Simulation summary

* rock-salt quicklime (Fm-3m, no. 225): DFT-PBEsol computed energy gap 3.53 eV; vs expt.: band gap = 7.09 eV (rock-salt)
* MgCu2-type W<sub>2</sub>Zr, biaxially strained by +0.5% in the (110) plane: DFT-PBE computed energy gap 0.00 eV; vs expt.: unstrained W2Zr (Fd-3m): band gap = 0 eV (a metal, no gap)
* zinc-blende ZnO, biaxially strained by -0.75% in the (001) plane: GW (G₀W₀@PBE) computed energy gap 1.79 eV; vs expt.: unstrained ZnO (zinc blende, F-43m): band gap = 3.27 eV
* aluminum antimonide (F-43m, no. 216): GW (G₀W₀@PBE) computed energy gap 1.70 eV; vs expt.: band gap = 1.6 eV
* diamond cubic silicon (Fd-3m, no. 227), pressurized to 1.5 GPa: DFT-PBEsol computed energy gap 0.44 eV; vs expt.: Si (diamond cubic, Fd-3m) at ambient pressure: band gap = 1.17 eV (0 K, literature experimental gap versus temperature)
* rock-salt barium telluride (Fm-3m, no. 225), pressurized to 3 GPa: PBE+D4 computed energy gap 1.22 eV
* c-boron phosphide: hybrid DFT (HSE06) computed energy gap 1.98 eV; vs expt.: band gap = 2.1 eV
* B1 silver chloride, initial structure: rock salt: DFT-PBEsol computed energy gap 0.72 eV; vs expt.: band gap = 3.3 eV (approximate)